Simulation summary

1. Rb2AgCeF6 (space group Fm-3m): r2SCAN+U formation energy -3.12 eV/atom
2. HgSr (space group Pm-3m): r2SCAN meta-GGA formation energy -0.58 eV/atom
3. ZrHgF6 (space group I4122): r2SCAN meta-GGA formation energy -3.10 eV/atom
4. Cu2Be3Se4 (space group P-4m2): r2SCAN meta-GGA formation energy -0.57 eV/atom
5. Mn2Ni3Bi2O12 (space group R3): r2SCAN meta-GGA formation energy -1.28 eV/atom
6. orthorhombic perovskite lanthanum chromium oxide: HSE06 hybrid DFT formation energy -3.05 eV/atom; vs lab value: formation enthalpy -1536 kJ/mol (298.15 K, from solid-state cell emf measured at 875-1175 K)
7. Au2Pd5La (space group P4/mmm): r2SCAN meta-GGA formation energy -0.44 eV/atom
8. BaMnTeO6 (space group Imma): r2SCAN+U formation energy -1.95 eV/atom
9. Heusler ZnNi2Ge: r2SCAN meta-GGA formation energy -0.21 eV/atom
10. CeLaAs (space group I4/mmm): r2SCAN meta-GGA formation energy -1.20 eV/atom
11. LaCoSn (space group P4/nmm): DFT (PBE) formation energy -0.45 eV/atom
12. Au2BaAs4 (space group Fddd): r2SCAN meta-GGA formation energy -0.50 eV/atom